Computed values

Within SevenNet-l3i5+D3(BJ) (machine-learned potential), Cu2InAlO4 (Imm2, orthorhombic) is found to have a shear modulus (VRH average) of 52.44 GPa, a Young's modulus (Voigt–Reuss–Hill average) of 141.6 GPa, a νH of 0.350, a polycrystalline longitudinal sound velocity of 6.256 km s⁻¹, a transverse acoustic velocity vT in polycrystalline form of 3.003 km s⁻¹ and a Debye temperature derived from elastic moduli of 440.5 K.
Within PET-OMat-S (machine-learned potential), LiScTa (P6_3/mmc, hexagonal) is found to have a shear modulus (VRH average) of 28.63 GPa, a Young's modulus (Voigt–Reuss–Hill average) of 75.39 GPa, an elastic stiffness c11 of 93.82 GPa, an elastic stiffness c12 of 47.39 GPa, an elastic stiffness c13 of 40.62 GPa and an elastic stiffness c33 of 195.2 GPa.
As measured, CO2 (solid, Pa-3) has a Young's modulus of 13.12 GPa (80 K). alpha-cristobalite-like CO2 (P41212) was studied in r2SCAN meta-GGA, where its shear modulus (VRH average) equals 149.0 GPa, its Young's modulus (Voigt–Reuss–Hill average) equals 332.8 GPa, its elastic stiffness c11 equals 373.7 GPa, its elastic stiffness c12 equals 28.62 GPa, its elastic stiffness c13 equals 70.04 GPa and its elastic stiffness c33 equals 234.6 GPa.
In3Ga3Al2P8 (P3m1, trigonal) was studied in PET-OMat-S (machine-learned potential), where its shear modulus (VRH average) equals 39.05 GPa, its Young's modulus (Voigt–Reuss–Hill average) equals 98.55 GPa, its elastic stiffness c11 equals 122.6 GPa, its elastic stiffness c12 equals 45.64 GPa, its elastic stiffness c13 equals 34.07 GPa and its elastic stiffness c33 equals 148.1 GPa.
Within GFN1-xTB (tight binding), HfV3N4 (R-3m, rhombohedral) (remark: doubtful: it relaxed to a cell whose proportions differ from the given one's by over 8%) is found to have a shear modulus (VRH average) of 83.37 GPa, a Young's modulus (Voigt–Reuss–Hill average) of 217.7 GPa, an elastic stiffness c11 of 349.7 GPa, an elastic stiffness c12 of 203.2 GPa, an elastic stiffness c13 of 82.50 GPa and an elastic stiffness c33 of 286.5 GPa.
Na4PtPd (R-3m, rhombohedral) was studied in PET-OMat-S (machine-learned potential), where its shear modulus (VRH average) equals 7.49 GPa, its Young's modulus (Voigt–Reuss–Hill average) equals 20.08 GPa, its elastic stiffness c11 equals 31.50 GPa, its elastic stiffness c12 equals 16.17 GPa, its elastic stiffness c13 equals 16.31 GPa and its elastic stiffness c33 equals 28.61 GPa.
Within SevenNet-l3i5 (machine-learned potential), Li3Ag (P6_3/mmc, hexagonal) is found to have a shear modulus (VRH average) of 8.44 GPa, a Young's modulus (Voigt–Reuss–Hill average) of 22.84 GPa, an elastic stiffness c11 of 35.41 GPa, an elastic stiffness c12 of 25.01 GPa, an elastic stiffness c13 of 15.97 GPa and an elastic stiffness c33 of 47.03 GPa.
InGaN2 (P4/mmm, tetragonal) was studied in PET-OMat-S (machine-learned potential), where its shear modulus (VRH average) equals 106.6 GPa, its Young's modulus (Voigt–Reuss–Hill average) equals 265.1 GPa, its elastic stiffness c11 equals 338.9 GPa, its elastic stiffness c12 equals 50.53 GPa, its elastic stiffness c13 equals 125.8 GPa and its elastic stiffness c33 equals 266.5 GPa.
Within Stillinger-Weber (force field), CdHgSTe (P3m1, trigonal) is found to have a shear modulus (VRH average) of 20.67 GPa, a Young's modulus (Voigt–Reuss–Hill average) of 54.63 GPa, an elastic stiffness c11 of 78.80 GPa, an elastic stiffness c12 of 39.48 GPa, an elastic stiffness c13 of 34.36 GPa and an elastic stiffness c33 of 85.63 GPa.
Within PET-OMat-S (machine-learned potential), Fe9Ga2Si (I4/mmm) is found to have a shear modulus (VRH average) of 56.02 GPa, a Young's modulus (Voigt–Reuss–Hill average) of 146.6 GPa, an elastic stiffness c11 of 264.1 GPa, an elastic stiffness c12 of 13.52 GPa, an elastic stiffness c13 of 118.5 GPa and an elastic stiffness c33 of 131.6 GPa.
Within MACE-MPA-0 (machine-learned potential), rhodium aluminide (Pm-3m, cubic) (fixed NiAl cell) is found to have a shear modulus (VRH average) of 167.5 GPa, a Young's modulus (Voigt–Reuss–Hill average) of 431.9 GPa, an elastic stiffness c11 of 548.4 GPa, an elastic stiffness c12 of 238.4 GPa, an elastic stiffness c44 of 176.3 GPa and a νH of 0.289.
CaMg2Bi2 (P-3m1) was studied in SevenNet-l3i5+D3(BJ) (machine-learned potential), where its shear modulus (VRH average) equals 14.99 GPa, its Young's modulus (Voigt–Reuss–Hill average) equals 39.93 GPa, its elastic stiffness c11 equals 59.70 GPa, its elastic stiffness c12 equals 33.35 GPa, its elastic stiffness c13 equals 27.76 GPa and its elastic stiffness c33 equals 59.45 GPa.
Ti2RhGa (Pmmm, orthorhombic) was studied in PET-OMat-S (machine-learned potential), where its shear modulus (VRH average) equals 36.54 GPa, its Young's modulus (Voigt–Reuss–Hill average) equals 101.0 GPa, its νH equals 0.382, its polycrystalline longitudinal sound velocity equals 5.126 km s⁻¹, its transverse acoustic velocity vT in polycrystalline form equals 2.241 km s⁻¹ and its Debye temperature derived from elastic moduli equals 303.4 K.
Within PBE+D3(BJ), BiSbSe3 (R3m, rhombohedral) is found to have a shear modulus (VRH average) of 25.50 GPa, a Young's modulus (Voigt–Reuss–Hill average) of 63.24 GPa, an elastic stiffness c11 of 89.98 GPa, an elastic stiffness c12 of 24.60 GPa, an elastic stiffness c13 of 25.70 GPa and an elastic stiffness c33 of 48.37 GPa.
Within MACE-MPA-0 (machine-learned potential), Y2TeO6 (R-3, rhombohedral) is found to have a shear modulus (VRH average) of 30.80 GPa, a Young's modulus (Voigt–Reuss–Hill average) of 62.41 GPa, an elastic stiffness c11 of 76.61 GPa, an elastic stiffness c12 of 28.57 GPa, an elastic stiffness c13 of -23.22 GPa and an elastic stiffness c33 of 81.07 GPa.
Within SevenNet-0 (machine-learned potential), SnCdF4 (R-3m, rhombohedral) is found to have a shear modulus (VRH average) of 15.95 GPa, a Young's modulus (Voigt–Reuss–Hill average) of 45.05 GPa, an elastic stiffness c11 of 99.59 GPa, an elastic stiffness c12 of 72.99 GPa, an elastic stiffness c13 of 79.29 GPa and an elastic stiffness c33 of 110.7 GPa.
CrFeZnGa (P4mm, tetragonal) was studied in SevenNet-0 (machine-learned potential), where its shear modulus (VRH average) equals 44.05 GPa, its Young's modulus (Voigt–Reuss–Hill average) equals 118.5 GPa, its elastic stiffness c11 equals 162.4 GPa, its elastic stiffness c12 equals 125.6 GPa, its elastic stiffness c13 equals 106.4 GPa and its elastic stiffness c33 equals 150.1 GPa.
Pb6S5Se (P-3m1, trigonal) was studied in r2SCAN meta-GGA, where its shear modulus (VRH average) equals 31.74 GPa, its Young's modulus (Voigt–Reuss–Hill average) equals 80.30 GPa, its elastic stiffness c11 equals 96.93 GPa, its elastic stiffness c12 equals 30.30 GPa and its elastic stiffness c13 equals 43.49 GPa.
Within PET-MAD-S 1.6 (machine-learned potential), Ga5AlAs6 (R3) is found to have a shear modulus (VRH average) of 40.15 GPa, a Young's modulus (Voigt–Reuss–Hill average) of 100.0 GPa, an elastic stiffness c11 of 124.6 GPa, an elastic stiffness c12 of 43.14 GPa, an elastic stiffness c13 of 27.56 GPa and an elastic stiffness c33 of 144.9 GPa.
Within SevenNet-0 (machine-learned potential), Cu3Au-type Pt3In is found to have a shear modulus (VRH average) of 38.36 GPa, a Young's modulus (Voigt–Reuss–Hill average) of 108.0 GPa, an elastic stiffness c11 of 230.8 GPa, an elastic stiffness c12 of 176.3 GPa, an elastic stiffness c44 of 48.19 GPa and a νH of 0.407.
Within PET-OMAD-S (machine-learned potential), GeWO5 (Amm2) is found to have a shear modulus (VRH average) of 83.47 GPa, a Young's modulus (Voigt–Reuss–Hill average) of 218.5 GPa, a largest normal-mode wavenumber at the simulation cell's Brillouin-zone center of 933.5 1/cm, a νH of 0.309, a polycrystalline longitudinal sound velocity of 6.856 km s⁻¹ and a transverse acoustic velocity vT in polycrystalline form of 3.604 km s⁻¹.
Hf3TiNb2N6 (P-3m1) was studied in PET-OMat-S (machine-learned potential), where its shear modulus (VRH average) equals 128.9 GPa, its Young's modulus (Voigt–Reuss–Hill average) equals 332.8 GPa, its elastic stiffness c11 equals 429.7 GPa, its elastic stiffness c12 equals 172.4 GPa, its elastic stiffness c13 equals 202.4 GPa and its elastic stiffness c33 equals 374.5 GPa.
PtCo3Si4 (Pm, monoclinic) was studied in GFN1-xTB (tight binding), where its shear modulus (VRH average) equals 67.13 GPa, its Young's modulus (Voigt–Reuss–Hill average) equals 177.4 GPa, its νH equals 0.322, its polycrystalline longitudinal sound velocity equals 5.822 km s⁻¹, its transverse acoustic velocity vT in polycrystalline form equals 2.985 km s⁻¹ and its Debye temperature derived from elastic moduli equals 419.7 K.
Hg2Mg2S3Se (P3m1, trigonal) was studied in GGA-PBEsol, where its shear modulus (VRH average) equals 15.55 GPa, its Young's modulus (Voigt–Reuss–Hill average) equals 42.66 GPa, its elastic stiffness c11 equals 79.52 GPa, its elastic stiffness c12 equals 48.85 GPa, its elastic stiffness c13 equals 41.05 GPa and its elastic stiffness c33 equals 78.92 GPa.
Within PET-OMat-S (machine-learned potential), InGa5P3Sb3 (Cm) is found to have a shear modulus (VRH average) of 32.50 GPa, a Young's modulus (Voigt–Reuss–Hill average) of 80.99 GPa, a νH of 0.246, an empirically predicted hardness HV of 4.908 GPa, a polycrystalline longitudinal sound velocity of 4.446 km s⁻¹ and a transverse acoustic velocity vT in polycrystalline form of 2.581 km s⁻¹.
Within SevenNet-0 (machine-learned potential), Be3ZnO3S (Pm, monoclinic) is found to have a shear modulus (VRH average) of 57.22 GPa and a Young's modulus (Voigt–Reuss–Hill average) of 145.2 GPa.
HfVO4 (I4_1md, tetragonal) was studied in PET-OMat-S (machine-learned potential), where its shear modulus (VRH average) equals 97.99 GPa, its Young's modulus (Voigt–Reuss–Hill average) equals 254.4 GPa, its elastic stiffness c11 equals 433.2 GPa, its elastic stiffness c12 equals 35.44 GPa, its elastic stiffness c13 equals 147.4 GPa and its elastic stiffness c33 equals 365.9 GPa.
When HgTe (F-43m) is measured, the shear modulus is 14.6 GPa (290 K, Hill average from single-crystal stiffnesses), the Young's modulus is 39.4 GPa (290 K, Hill average from single-crystal stiffnesses), the C11 is 54.8 GPa (zincblende, 290 K), the C12 is 38.1 GPa (zincblende, 290 K), the C44 is 20.4 GPa (single crystal, 290 K) and the Poisson's ratio is 0.344 (isotropic average of measured elastic constants). mercury telluride (F-43m, cubic) was studied in r2SCAN meta-GGA, where its shear modulus (VRH average) equals 13.68 GPa, its Young's modulus (Voigt–Reuss–Hill average) equals 36.85 GPa, its elastic stiffness c11 equals 50.18 GPa, its elastic stiffness c12 equals 34.96 GPa, its elastic stiffness c44 equals 20.26 GPa and its νH equals 0.347.
Lu4Bi3P (Pm-3m, cubic) was studied in revTPSS (remark: doubtful), where its shear modulus (VRH average) equals 43.15 GPa, its Young's modulus (Voigt–Reuss–Hill average) equals 106.7 GPa, its elastic stiffness c11 equals 169.7 GPa, its elastic stiffness c12 equals 16.04 GPa, its elastic stiffness c44 equals 28.73 GPa and its νH equals 0.236.
Co2PtO4 (Imma) was studied in PET-OMat-S (machine-learned potential) (remark: not the ground state), where its shear modulus (VRH average) equals 45.94 GPa, its Young's modulus (Voigt–Reuss–Hill average) equals 123.3 GPa, its νH equals 0.342, its polycrystalline longitudinal sound velocity equals 4.960 km s⁻¹, its transverse acoustic velocity vT in polycrystalline form equals 2.430 km s⁻¹ and its Debye temperature derived from elastic moduli equals 360.0 K.
Fe3Pd2 (I4/mmm) was studied in EAM (force field), where its shear modulus (VRH average) equals 47.81 GPa, its Young's modulus (Voigt–Reuss–Hill average) equals 131.3 GPa, its νH equals 0.373, its polycrystalline longitudinal sound velocity equals 4.883 km s⁻¹, its transverse acoustic velocity vT in polycrystalline form equals 2.196 km s⁻¹ and its Debye temperature derived from elastic moduli equals 315.7 K.
Within MACE-MPA-0 (machine-learned potential), LuInGa2O6 (Cm, monoclinic) is found to have a shear modulus (VRH average) of 55.99 GPa, a Young's modulus (Voigt–Reuss–Hill average) of 145.6 GPa, a νH of 0.301, a polycrystalline longitudinal sound velocity of 5.289 km s⁻¹, a transverse acoustic velocity vT in polycrystalline form of 2.824 km s⁻¹ and a Debye temperature derived from elastic moduli of 405.5 K.